Calculated properties

hexagonal AlCS2Ta2 (P6_3/mmc, No. 194) was studied in r2SCAN+rVV10, where its average volume per atom equals 15 Å^3/atom.
Within r2SCAN+D4, Te (R-3m) is found to have an average volume per atom of 32 Å^3/atom. Experiment gives Te (P3221) a volume of 33.77 Å³/atom (diffraction).
orthorhombic O5Ta2 (Pmmn, No. 59) was studied in DFT-r2SCAN, where its average volume per atom equals 14 Å^3/atom. Experimentally, O5Ta2 (Pmmm) has a volume of 12.73 Å³/atom (diffraction).
Within DFT-r2SCAN, rhombohedral N6Re10TiV (R3m, No. 160) is found to have an average volume per atom of 11 Å^3/atom.
rhombohedral B2Pd3 (R-3c, No. 167) was studied in DFT-r2SCAN, where its average volume per atom equals 12 Å^3/atom.
rhombohedral Cl6HfNa2 (R-3, No. 148) was studied in HSE06+D3, where its average volume per atom equals 25 Å^3/atom.
Within DFT-r2SCAN, tetragonal As4Br2F4Ir4Sr5 (I4/mmm, No. 139) is found to have an average volume per atom of 20 Å^3/atom.
Within r2SCAN+rVV10, 2H-MoSe2 is found to have an average volume per atom of 21 Å^3/atom.
Within r2SCAN+rVV10, orthorhombic NaO8Rb4TaY2 (Cmce, No. 64) is found to have an average volume per atom of 16 Å^3/atom.
monoclinic Mg17N24Ta8 (C2/m, No. 12) was studied in DFT-PBEsol, where its average volume per atom equals 10 Å^3/atom.
Within r2SCAN+rVV10, Pr9In2As8 (R-3m) is found to have an average volume per atom of 28 Å^3/atom.
Within DFT-r2SCAN, tetragonal InOs4Sc5 (P4/m, No. 83) is found to have an average volume per atom of 17 Å^3/atom.